DFT results

- TaNbN2 (Imm2): PET-OMAD-S (machine-learned potential) volume 11 Å³ per atom
- monoclinic ordered W$_{0.5}$Mo$_{0.5}$S$_{0.5}$Te$_{0.5}$Se (Pm): PBE+D3(BJ) volume 20 Å³ per atom
- monoclinic RhTe$_2$ (C2/m): PBE+D3(BJ) volume 23 Å³ per atom [expt.: RhTe2 (Pa-3): volume = 22.27 Å³/atom (diffraction)]
- tetragonal In$_2$AsN (P$\bar{4}$m2): PET-MAD-S 1.6 (machine-learned potential) volume 21 Å³ per atom
- rock-salt YSb (Fm-3m): GGA-PBEsol volume 29 Å³ per atom [expt.: volume = 29.28 Å³/atom (diffraction)]
- orthorhombic InAg$_2$Sb (Pmm2): r²SCAN volume 22 Å³ per atom
- orthorhombic In$_3$PSbAs (Pmm2): r²SCAN+D3(BJ) volume 29 Å³ per atom
- orthorhombic VNbO$_4$ (F222): GGA-PBE volume 12 Å³ per atom
- monoclinic ordered Sc$_{0.25}$Ga$_{0.5}$Al$_{0.25}$N (P2/m): GGA-PBEsol volume 10 Å³ per atom
- monoclinic TiTaNbAl$_9$ (Cm): GGA-PBEsol volume 16 Å³ per atom
- tetragonal BaScO$_2$F (P4/mmm): r²SCAN+rVV10 volume 14 Å³ per atom
- monoclinic CaV$_2$O$_6$ (C2/m): GGA-PBEsol volume 15 Å³ per atom
- orthorhombic Ge$_2$Si (Pmn2$_1$): PET-OMAD-S+D3(BJ) (machine-learned potential) volume 21 Å³ per atom
- InGaS2 (P3m1): PBE+D3(BJ) volume 24 Å³ per atom
- triclinic ordered Cd$_{0.6}$Zn$_{0.4}$S$_{0.6}$Te$_{0.2}$Se$_{0.2}$ (P1): GGA-PBEsol volume 25 Å³ per atom
- monoclinic ordered NiGe$_{0.5}$Si$_{0.5}$ (P2$_1$/m): GGA-PBE volume 13 Å³ per atom
- Li4MnVCo2P4 (I-42m): SevenNet-l3i5 (machine-learned potential) volume 14 Å³ per atom
- triclinic Ag$_4$Zn$_2$Si$_2$S$_7$O (P1): r²SCAN volume 20 Å³ per atom
- C40 NbSi$_2$ (P6$_2$22): GGA-PBEsol volume 14 Å³ per atom [expt.: volume = 14.60 Å³/atom (diffraction)]
- monoclinic WReS$_4$ (Cm): PBE+D3(BJ) volume 17 Å³ per atom
- SnGe2SiO8 (P2/m): r²SCAN volume 10 Å³ per atom
- cubic AuAlGa (F$\bar{4}$3m): GGA-PBEsol volume 18 Å³ per atom
- monoclinic ordered Hf$_{0.75}$Zr$_{0.25}$S$_2$ (P2/m): MACE-MPA-0+D3(BJ) (machine-learned potential) volume 22 Å³ per atom
- orthorhombic ordered Mg$_{0.25}$Zn$_{0.25}$Cd$_{0.5}$O (Amm2): SCAN volume 15 Å³ per atom
- Fe5Co2MnPtNi (Pm): revPBE volume 13 Å³ per atom
- orthorhombic ordered PtGe$_{0.5}$Si$_{0.5}$ (Pmma): GGA-PBE volume 16 Å³ per atom
- monoclinic ordered MgHf$_{0.5}$Zr$_{0.5}$TiO$_5$ (Cm): GGA-PBEsol volume 12 Å³ per atom
- tetragonal Ba$_2$TiRuO$_6$ (P4/mmm): MACE-MPA-0 (machine-learned potential) volume 13 Å³ per atom
- InSn (P63/mmc): GGA-PBE volume 30 Å³ per atom
- hexagonal BaAl$_2$P$_2$ (P6$_3$/mmc): BLYP volume 26 Å³ per atom
- trigonal GeSi$_4$C (P3m1): PET-OMat-S (machine-learned potential) volume 17 Å³ per atom
- AlB2-type LuB$_2$: r²SCAN volume 11 Å³ per atom [expt.: volume = 11.26 Å³/atom (diffraction)]